A sheet of IrRuCl6 (+2% uniaxial strain along a shortest lattice vector) was studied in HSE, where its largest on-site spin moment equals 0.870 μ_B.

monoclinic Ge2O8SiSn in Pm, No. 6 was studied in MACE-MPA-0 (machine-learned potential), where its bulk modulus B0 equals 212 GPa.

Within rev-vdW-DF2, trigonal Hf4S3SeTe4 in P3m1, No. 156 is found to have a crystallographic density Dx of 7.264 g/cm³, a mean nearest-neighbour (NN) spacing of 2.677 Å, a unit-cell edge length a of 3.783 Å, a lattice constant c of 25.81 Å and an average of the 6 shortest interatomic distances from the Hf site of 2.731 Å.

Within PBE0, trigonal Ge3Sn in P-3m1, No. 164 (+0.8% equibiaxial strain in (0001)) (remark: doubtful: the step to a band edge, which was taken from another method's bands, may not hold here) is found to have a calculated band-gap energy of 0.61 eV.

Within GGA-PBEsol, Fe in Fm-3m (remark: doubtful) is found to have a density of electronic states g(E) within roughly 0.2 eV on either side of the Fermi level of 1.627 states/eV per atom, a mean Fermi speed of 3.748 10⁵ m/s, a GH of 191.4 GPa, a Hill Young's modulus EH of 478.5 GPa, a c11 of 472.1 GPa and a c12 of 242.8 GPa. Experimentally, Fe (Im-3m) has a Young's modulus of 207 GPa (ingot iron). Experimentally, Fe (α, Im-3m) has a shear modulus of 82 GPa (293 K).

Mg5In in R32 was studied in MACE-MPA-0 (machine-learned potential), where its mean atomic volume equals 22.9 Å^3/atom.

Within r²SCAN, orthorhombic MoTaTiW in Pmmn, No. 59 (-1.5% strain applied along the [100] axis) is found to have a maximum first-shell bond length around tantalum of 2.810 Å and a mean transverse strain ε_trans of 0.537 %.

Within GGA-PBEsol, tetragonal AlLa6Mg in P4/mmm, No. 123 (+2% strain applied along the [001] axis) is found to have a mean atomic volume of 30.6 Å^3/atom.

Within GGA-PBE, monoclinic Ge3O8Si in C2, No. 5 (-2% strain applied along the [010] axis) is found to have a harmonic average of the effective mass of holes over crystal directions of 2.607 m_e.

rhombohedral CdF6Sn in R-3, No. 148 was studied in revPBE, where its calculated band-gap energy equals 3.55 eV.

tetragonal CuIn8Mn2Ni in P422, No. 89 was studied in GGA-PBE, where its ΔHf equals 0.01 eV atom⁻¹.

Within PBE+D3(BJ), trigonal NbS3SeSn in P3m1, No. 156 is found to have a crystallographic density Dx of 5.018 g/cm³, a mean nearest-neighbour (NN) spacing of 2.546 Å, a unit-cell edge length a of 3.541 Å, a lattice constant c of 11.79 Å and an average of the 6 shortest interatomic distances from the Nb site of 2.510 Å.

orthorhombic CuO2Zn in Pmma, No. 51 was studied in DFT-LDA (remark: doubtful: it includes the strain energy of another functional's geometry), where its ΔHf equals -0.82 eV atom⁻¹.

CaSrZr2O6 in P4/mmm was studied in SevenNet-l3i5 (machine-learned potential), where its mean atomic volume equals 14.6 Å^3/atom.

monoclinic O7ScSi2Y in C2, No. 5 was studied in GGA-PBE, where its electron effective mass equals 2.13 m_e.

bulk Janus 3R-MoSSe (+1% strain applied along the [11-20] axis) was studied in GFN1-xTB (tight binding) (remark: without LO-TO splitting), where its highest-frequency Γ mode without LO–TO splitting equals 362 1/cm. In the lab, MoSSe (P3m1) shows a highest zone-centre phonon of 442 cm⁻¹ (film, 1 layer, 10 K, Raman).

Within PET-MAD-S 1.6 (machine-learned potential), cubic AuLuOsY in F-43m, No. 216 is found to have a mean atomic volume of 20.6 Å^3/atom.

Within PET-OMat-S (machine-learned potential), orthorhombic AlAsPTl in Pmm2, No. 25 is found to have a GH of 29.48 GPa, a Hill Young's modulus EH of 75.44 GPa, a Poisson's ratio (Hill) of 0.279, a longitudinal wave velocity of the polycrystalline aggregate of 4.206 km/s, a polycrystalline transverse sound velocity of 2.327 km/s and a θD from the mean sound velocity of 261.5 K.

cubic As3In4N in P-43m, No. 215 was studied in GGA-PBEsol, where its mean atomic volume equals 24.5 Å^3/atom.

A15 SiV3 in Pm-3n, No. 223 (-2% equibiaxial strain in (001)) was studied in MACE-MPA-0 (machine-learned potential), where its mean atomic volume equals 12.4 Å^3/atom. In experiments on unstrained SiV3 (Pm-3n), the volume is 13.30 Å³/atom (diffraction).

monoclinic Pb3Se5Sn2 in C2/m, No. 12 was studied in GGA-PBEsol, where its mean atomic volume equals 27.5 Å^3/atom.

Within PET-OMAD-S (machine-learned potential), trigonal IMg2P in P3m1, No. 156 is found to have a c44 of 5.52 GPa, a Poisson's ratio (Hill) of 0.322, a longitudinal wave velocity of the polycrystalline aggregate of 3.672 km/s, a polycrystalline transverse sound velocity of 1.880 km/s and a θD from the mean sound velocity of 202.9 K.

Within GGA-PBEsol, orthorhombic NbO4Ta in Pmmm, No. 47 is found to have a mean atomic volume of 11.7 Å^3/atom.

triclinic HfN6Ti5 in P-1, No. 2 was studied in GGA-PBE (remark: doubtful: it relaxed to a cell whose proportions differ from the given one's by over 8%), where its density of electronic states g(E) within roughly 0.4 eV on either side of the Fermi level equals 0.409 states/eV per atom, its GH equals 177.4 GPa, its Hill Young's modulus EH equals 435.4 GPa, its Poisson's ratio (Hill) equals 0.227, its longitudinal wave velocity of the polycrystalline aggregate equals 8.510 km/s and its polycrystalline transverse sound velocity equals 5.056 km/s.